Computed values

| Formula | Symmetry | Functional | Result | expt. |
|---|---|---|---|---|
| VTe4 | No. 125 | r2SCAN+rVV10 | maximum spin moment within an atomic sphere 1.77 μB | - |
| Fr2NpI6 | No. 225 | r2SCAN+U | maximum spin moment within an atomic sphere 3.17 μB | - |
| Cs3Cr2I9 | No. 194 | r2SCAN+U+rVV10 | maximum spin moment within an atomic sphere 3.17 μB; E(best non-AM order) − E(best AM order) -11 meV per magnetic atom | - |
| PbNi3(P2O7)2 | No. 14 | r2SCAN+U | maximum spin moment within an atomic sphere 1.74 μB; avg. spin splitting (VBM − 1 eV to VBM) 0.016 eV; average spin splitting in the lowest 1 eV of unoccupied states 0.007 eV; E(best non-AM order) − E(best AM order) 0.7 meV per magnetic atom | - |
| LiPdCrO4 | Imma | r2SCAN+U | maximum spin moment within an atomic sphere 2.39 μB; E(best non-AM order) − E(best AM order) -9.9 meV per magnetic atom | - |
| Ta6FeAl | Pm-3 | r²SCAN | maximum spin moment within an atomic sphere 2.23 μB | - |
| Mo2(PO4)3 | No. 2 | r2SCAN+U | maximum spin moment within an atomic sphere 1.12 μB | - |
| MnSi2 | P4/mmm | r²SCAN | maximum spin moment within an atomic sphere 0.78 μB | - |
| Tl3In3CrBr8 | No. 12 | r2SCAN+U+rVV10 | maximum spin moment within an atomic sphere 3.60 μB | - |
| PbCrPa2O8 | Cmmm | r²SCAN | maximum spin moment within an atomic sphere 2.26 μB | - |
| FeBrO2 | P2/c | r2SCAN+U | maximum spin moment within an atomic sphere 4.00 μB | - |
| Y2CrAlC | No. 123 | r²SCAN | maximum spin moment within an atomic sphere 2.28 μB | - |
| Cu2NiGeO4 | P2/m | r2SCAN+U | maximum spin moment within an atomic sphere 1.67 μB | - |
| Sc3CoSn | No. 194 | r²SCAN | maximum spin moment within an atomic sphere 0.25 μB; avg. spin splitting (VBM − 1 eV to VBM) 0.030 eV; average spin splitting in the lowest 1 eV of unoccupied states 0.019 eV; maximum current spin polarization 0.0 %; E(best non-AM order) − E(best AM order) 3.7 meV per magnetic atom | - |
| MnRhPtZn | No. 216 | r²SCAN | maximum spin moment within an atomic sphere 3.93 μB | - |
| angelellite (Fe4O3(AsO4)2) | - | r2SCAN+U | maximum spin moment within an atomic sphere 3.95 μB | ordered moment 3.34 μB (for Fe, neutron powder diffraction) |
| Sc5CoNi2In2 | No. 127 | r²SCAN | maximum spin moment within an atomic sphere 1.28 μB; avg. spin splitting (VBM − 1 eV to VBM) 0.022 eV; average spin splitting in the lowest 1 eV of unoccupied states 0.015 eV; maximum current spin polarization 0.0 %; E(best non-AM order) − E(best AM order) 2.3 meV per magnetic atom | - |
| Ag2CuO2 | No. 71 | r2SCAN+U | maximum spin moment within an atomic sphere 0.59 μB | - |
| GaV2S4 | Imm2 | r²SCAN | maximum spin moment within an atomic sphere 0.86 μB; E(best non-AM order) − E(best AM order) -1.1 meV per magnetic atom | - |
| NaMn2GaSe4 | Pmn21 | r2SCAN+rVV10 | maximum spin moment within an atomic sphere 4.25 μB; avg. spin splitting (VBM − 1 eV to VBM) 0.022 eV; average spin splitting in the lowest 1 eV of unoccupied states 0.016 eV; E(best non-AM order) − E(best AM order) 1.3 meV per magnetic atom | - |
| Ta5Fe4P4 | No. 87 | r²SCAN | maximum spin moment within an atomic sphere 2.18 μB; E(best non-AM order) − E(best AM order) -200 meV per magnetic atom | - |
| Na3Ca2UTe6 | No. 12 | r2SCAN+rVV10 | maximum spin moment within an atomic sphere 1.70 μB | - |
| Ba3YMo2O9 | C2/m | r2SCAN+U | maximum spin moment within an atomic sphere 0.79 μB | - |
| YMn2Si | No. 160 | r²SCAN | maximum spin moment within an atomic sphere 3.35 μB | - |